{"compound": "ordered Hg₀.₇₅Zn₀.₂₅Se₀.₂₅Te₀.₇₅", "space_group": "R3m, no. 160", "method": "Stillinger-Weber (force field)", "G_VRH [GPa]": 17.49, "E_VRH [GPa]": 46.83, "C11 [GPa]": 73.81, "C12 [GPa]": 36.80, "C13 [GPa]": 34.13, "C33 [GPa]": 77.22}
{"compound": "Ni5 Pt1", "space_group": "P2/m, no. 10", "method": "MACE-MPA-0 (machine-learned potential)", "G_VRH [GPa]": 92.99, "E_VRH [GPa]": 244.3}
{"compound": "Cu3In2ScO6", "space_group": "P-3m1", "method": "MACE-MPA-0 (machine-learned potential)", "G_VRH [GPa]": 34.41, "E_VRH [GPa]": 94.02, "C11 [GPa]": 164.7, "C12 [GPa]": 69.33, "C13 [GPa]": 83.84, "C33 [GPa]": 292.5}
{"compound": "Pb2 S6 Ta1 Y1", "space_group": "C2/m, no. 12", "method": "SevenNet-l3i5 (machine-learned potential)", "G_VRH [GPa]": 19.51, "E_VRH [GPa]": 53.08, "Poisson's ratio from the Hill-averaged bulk and shear moduli": 0.360, "speed of sound (longitudinal, polycrystalline) [km s⁻¹]": 3.898, "vt (polycrystal) [km s⁻¹]": 1.821, "θD from elastic constants [K]": 209.5}
{"compound": "HfZr2SiO8", "space_group": "Cmm2", "method": "MACE-MPA-0 (machine-learned potential)", "G_VRH [GPa]": 102.5, "E_VRH [GPa]": 263.7, "Poisson's ratio from the Hill-averaged bulk and shear moduli": 0.286, "speed of sound (longitudinal, polycrystalline) [km s⁻¹]": 7.479, "vt (polycrystal) [km s⁻¹]": 4.097, "θD from elastic constants [K]": 598.9}
{"compound": "Al1 Co1 Cu2", "space_group": "R3m, no. 160", "method": "EAM (force field)", "G_VRH [GPa]": 28.86, "E_VRH [GPa]": 78.00, "C11 [GPa]": 135.9, "C12 [GPa]": 65.35, "C13 [GPa]": 54.05, "C33 [GPa]": 171.4}
{"compound": "cubic SrHfO₃", "space_group": "Pm-3m, no. 221", "method": "SevenNet-0 (machine-learned potential)", "G_VRH [GPa]": 96.44, "E_VRH [GPa]": 242.8, "C11 [GPa]": 337.0, "C12 [GPa]": 83.21, "C44 [GPa]": 80.17, "Poisson's ratio from the Hill-averaged bulk and shear moduli": 0.259, "measured": "SrHfO3 (orthorhombic perovskite, Pnma): shear modulus = 87.9 GPa (ceramic, 298 K, 91% dense, ultrasonic pulse-echo); SrHfO3 (perovskite, Pnma): Young's modulus = 220 GPa (polycrystal, 91% dense)"}
{"compound": "TaW5N6", "space_group": "Pm", "method": "PET-OMat-S (machine-learned potential)", "G_VRH [GPa]": 146.9, "E_VRH [GPa]": 387.6, "Poisson's ratio from the Hill-averaged bulk and shear moduli": 0.320, "speed of sound (longitudinal, polycrystalline) [km s⁻¹]": 5.953, "vt (polycrystal) [km s⁻¹]": 3.065, "θD from elastic constants [K]": 466.9}
{"compound": "Sc2CN", "space_group": "P4/mmm", "method": "PET-MAD-S 1.6 (machine-learned potential)", "G_VRH [GPa]": 120.7, "E_VRH [GPa]": 292.6, "C11 [GPa]": 302.1, "C12 [GPa]": 127.0, "C13 [GPa]": 85.89, "C33 [GPa]": 322.4}
{"compound": "Ir1 Ni3 Si4", "space_group": "Pm, no. 6", "method": "SevenNet-l3i5 (machine-learned potential)", "G_VRH [GPa]": 49.70, "E_VRH [GPa]": 136.5, "Poisson's ratio from the Hill-averaged bulk and shear moduli": 0.373, "speed of sound (longitudinal, polycrystalline) [km s⁻¹]": 5.628, "vt (polycrystal) [km s⁻¹]": 2.533, "θD from elastic constants [K]": 362.8}
{"compound": "cinnabar-type HgTe", "method": "PBE+D3(BJ)", "G_VRH [GPa]": 15.13, "E_VRH [GPa]": 38.76, "C11 [GPa]": 46.74, "C12 [GPa]": 14.27, "C13 [GPa]": 23.73, "measured": "HgTe (F-43m): shear modulus = 14.7 GPa, Young's modulus = 39.4 GPa (290 K, Hill average from single-crystal stiffnesses)"}
{"compound": "Ba2 O6 P1 Sb1", "space_group": "Fm-3m, no. 225", "method": "MACE-MPA-0 (machine-learned potential)", "G_VRH [GPa]": 48.42, "E_VRH [GPa]": 129.1, "C11 [GPa]": 174.5, "C12 [GPa]": 106.6, "C44 [GPa]": 61.41}
{"compound": "Ta3Nb2N5", "space_group": "Cm", "method": "MACE-MPA-0 (machine-learned potential)", "G_VRH [GPa]": 172.5, "E_VRH [GPa]": 453.8, "Poisson's ratio from the Hill-averaged bulk and shear moduli": 0.316, "speed of sound (longitudinal, polycrystalline) [km s⁻¹]": 7.255, "vt (polycrystal) [km s⁻¹]": 3.766, "θD from elastic constants [K]": 565.9}
{"compound": "ordered AlP₀.₂₅As₀.₇₅", "space_group": "Pmm2, no. 25", "system": "fixed Ga₄PAs₃ cell", "method": "GFN1-xTB (tight binding)", "G_VRH [GPa]": 25.27, "E_VRH [GPa]": 61.97, "Poisson's ratio from the Hill-averaged bulk and shear moduli": 0.226, "speed of sound (longitudinal, polycrystalline) [km s⁻¹]": 4.729, "vt (polycrystal) [km s⁻¹]": 2.813, "θD from elastic constants [K]": 323.1}
{"compound": "ordered Mg₀.₄Zn₀.₆O", "space_group": "Imm2, no. 44", "method": "rigid-ion Morse (force field)", "G_VRH [GPa]": 34.61, "E_VRH [GPa]": 95.86}
{"compound": "Ag2 Ba1 Se2", "space_group": "I4/mmm, no. 139", "method": "PET-OMat-S (machine-learned potential)", "G_VRH [GPa]": 17.43, "E_VRH [GPa]": 46.56, "C11 [GPa]": 81.32, "C12 [GPa]": 25.23, "C13 [GPa]": 33.79, "C33 [GPa]": 77.00}
{"compound": "Al5 Nb1", "space_group": "R-3c, no. 167", "method": "PET-OMat-S (machine-learned potential)", "G_VRH [GPa]": 70.58, "E_VRH [GPa]": 173.0, "C11 [GPa]": 170.6, "C12 [GPa]": 44.81, "C13 [GPa]": 77.94, "C33 [GPa]": 223.2}
{"compound": "In1 N3 Sc1 Y1", "space_group": "Cmcm, no. 63", "method": "SevenNet-0+D3(BJ) (machine-learned potential)", "G_VRH [GPa]": 86.99, "E_VRH [GPa]": 224.8, "highest zone-center phonon frequency of the computed cell [cm-1]": 510.8, "energy per atom referenced to the I4mm atomic arrangement [meV/atom]": -8.869, "Poisson's ratio from the Hill-averaged bulk and shear moduli": 0.292, "speed of sound (longitudinal, polycrystalline) [km s⁻¹]": 6.897}
{"compound": "Hf1 O2", "space_group": "P4₂/nmc, no. 137", "method": "r²SCAN", "G_VRH [GPa]": 64.42, "E_VRH [GPa]": 174.8, "C11 [GPa]": 396.1, "C12 [GPa]": 247.2, "C13 [GPa]": 71.87, "measured": "Hf1 O2 (P21/c): shear modulus = 109.2 GPa (powder, sonic resonance at room temperature); Hf1 O2 (monoclinic, P21/c): Young's modulus = 240 GPa (298 K)"}
{"compound": "ordered Mg₀.₅Zn₀.₅S₀.₇₅Se₀.₂₅", "space_group": "P3m1, no. 156", "system": "fixed Cd₂Zn₂S₃Se cell", "method": "PET-OMat-S (machine-learned potential)", "G_VRH [GPa]": 22.94, "E_VRH [GPa]": 58.43, "C11 [GPa]": 76.83, "C12 [GPa]": 30.11, "C13 [GPa]": 21.57, "C33 [GPa]": 87.13}
{"compound": "Al1 Ga1 O3", "space_group": "R32, no. 155", "method": "MACE-MPA-0 (machine-learned potential)", "G_VRH [GPa]": 116.8, "E_VRH [GPa]": 298.4, "C11 [GPa]": 410.3, "C12 [GPa]": 166.2, "C13 [GPa]": 123.2, "C33 [GPa]": 372.6}
{"compound": "zinc-blende SiGe", "space_group": "F-43m", "method": "GGA-PBE", "G_VRH [GPa]": 56.17, "E_VRH [GPa]": 134.3, "C11 [GPa]": 130.4, "C12 [GPa]": 45.00, "C44 [GPa]": 67.48}
{"compound": "β-BaZrP₂O₈", "method": "PET-OMat-S (machine-learned potential)", "G_VRH [GPa]": 36.72, "E_VRH [GPa]": 92.22, "C11 [GPa]": 150.9, "C12 [GPa]": 73.97, "C13 [GPa]": 27.87, "C33 [GPa]": 69.55}
{"compound": "1T-SnSe₂", "method": "PBE+D3(BJ)", "G_VRH [GPa]": 19.65, "E_VRH [GPa]": 49.54, "C11 [GPa]": 102.6, "C12 [GPa]": 28.32, "C13 [GPa]": 18.00}
{"compound": "Co2 Cu1 Ni1", "space_group": "P3m1, no. 156", "method": "PET-OMat-S (machine-learned potential)", "G_VRH [GPa]": 78.46, "E_VRH [GPa]": 204.7, "C11 [GPa]": 298.4, "C12 [GPa]": 133.5, "C13 [GPa]": 96.23, "C33 [GPa]": 324.0}
{"compound": "Nb3 Zr1", "space_group": "P2/m, no. 10", "method": "MACE-MPA-0 (machine-learned potential)", "G_VRH [GPa]": 21.21, "E_VRH [GPa]": 60.48, "Poisson's ratio from the Hill-averaged bulk and shear moduli": 0.426, "speed of sound (longitudinal, polycrystalline) [km s⁻¹]": 4.551, "vt (polycrystal) [km s⁻¹]": 1.636, "θD from elastic constants [K]": 206.0, "measured": "Nb0.75Zr0.25 (alloy, Im-3m): Young's modulus = 84.8 GPa (polycrystal, 300 K, 0.25 mm wire); Nb0.75Zr0.25 (alloy, bcc, Im-3m): Debye temperature = 246 K (calorimetric)"}
{"compound": "NiAg", "space_group": "P-6m2", "method": "PET-OMat-S (machine-learned potential)", "G_VRH [GPa]": 50.71, "E_VRH [GPa]": 134.6, "C11 [GPa]": 212.5, "C12 [GPa]": 105.3, "C13 [GPa]": 76.06, "C33 [GPa]": 225.9}
{"compound": "Cu", "space_group": "Fm-3m, no. 225", "method": "GFN1-xTB (tight binding)", "G_VRH [GPa]": 19.02, "E_VRH [GPa]": 52.45, "C11 [GPa]": 87.64, "C12 [GPa]": 64.15, "C44 [GPa]": 26.28, "Poisson's ratio from the Hill-averaged bulk and shear moduli": 0.379, "measured": "shear modulus = 45.5 GPa (polycrystal, 293 K), Young's modulus = 125 GPa (annealed), C11 = 168.4 GPa (single crystal, 300 K), C12 = 122.5 GPa (fcc, single crystal, 298 K), C44 = 75.4 GPa (fcc), Poisson's ratio = 0.34 (fcc, 293 K)"}
{"compound": "rock-salt NdS", "method": "MACE-MPA-0 (machine-learned potential)", "G_VRH [GPa]": 37.62, "E_VRH [GPa]": 97.96, "C11 [GPa]": 198.7, "C12 [GPa]": 24.45, "C44 [GPa]": 19.72, "Poisson's ratio from the Hill-averaged bulk and shear moduli": 0.302}
{"compound": "Mg4HfZrO8", "space_group": "C2/m", "method": "MACE-MPA-0 (machine-learned potential)", "G_VRH [GPa]": 71.00, "E_VRH [GPa]": 182.6, "Poisson's ratio from the Hill-averaged bulk and shear moduli": 0.286, "speed of sound (longitudinal, polycrystalline) [km s⁻¹]": 6.986, "vt (polycrystal) [km s⁻¹]": 3.828, "θD from elastic constants [K]": 553.2}
{"compound": "Cd1 S1", "space_group": "P6₃mc, no. 186", "system": "fixed CdSe cell", "method": "PET-OMat-S (machine-learned potential)", "G_VRH [GPa]": 17.97, "E_VRH [GPa]": 44.03, "C11 [GPa]": 52.05, "C12 [GPa]": 16.80, "C13 [GPa]": 11.52, "C33 [GPa]": 56.32, "measured": "unstrained Cd1 S1 (P63mc): Young's modulus = 41 GPa (polycrystal, 298 K), C11 = 86.5 GPa, C12 = 54 GPa, C33 = 93.6 GPa; unstrained Cd1 S1 (hexagonal, P63mc): shear modulus = 15 GPa (polycrystal, 293 K); unstrained Cd1 S1 (wurtzite, P63mc): C13 = 45.67 GPa (single crystal, 300 K, adiabatic)"}
{"compound": "Ge1 Mg1 O3", "space_group": "C2/m, no. 12", "method": "rigid-ion Morse (force field)", "G_VRH [GPa]": 66.74, "E_VRH [GPa]": 169.7, "Poisson's ratio from the Hill-averaged bulk and shear moduli": 0.272, "speed of sound (longitudinal, polycrystalline) [km s⁻¹]": 6.998, "vt (polycrystal) [km s⁻¹]": 3.919, "θD from elastic constants [K]": 582.6, "measured": "Ge1 Mg1 O3 (ilmenite structure, R-3): longitudinal speed of sound = 7.97 km/s (polycrystal), transverse speed of sound = 4.21 km/s (polycrystal)"}